Simulation summary

compound  symmetry  system  functional  remark  result  expt.
ordered In0.6Al0.4P0.6As0.4  R3m  under an applied pressure of 2 GPa  r2SCAN  -  volume change -2.620 %  -
TiAl2O5  Pnnm  -  rigid-ion Morse (force field)  -  volume 12 Å³/atom  -
Ac2ZnO4  I4/mmm  +0.5% equibiaxial strain in (001)  AK13  -  hole effective mass (harmonic mean over directions) 0.771 m_0  -
Ga6Ni2Co3Rh  I4/mmm  +1.5% equibiaxial strain in (110)  HSE06  -  total magnetic moment per atom 0.4 μ_B/atom  -
PtPdRb2O4  Amm2  -2.4% equibiaxial strain in (100)  r2SCAN  -  DOS near E_F (about ±0.2 eV) 0.699 states/eV per atom; E(ε) − E(0) 5.892 meV per atom; mean in-plane stress (negative in compression) -1.657 GPa  -
SnAuZr  P-6m2  -  SCAN+rVV10  doubtful: it includes the strain energy of another functional's geometry  ΔH_f -0.6 eV atom⁻¹  -
ZnSrO2  R-3m  -2% equibiaxial strain in (10-10)  PBEsol  -  volume 18 Å³/atom  unstrained ZnSrO2 (Pnma): volume = 13.90 Å³/atom (diffraction)
Co2Ni3Cu2Al7  Amm2  -3% biaxial strain in the (010) plane  r2SCAN  -  distance from Al to its farthest first-shell neighbor 2.929 Å; relative change in the (010) interplanar spacing 1.681 %  -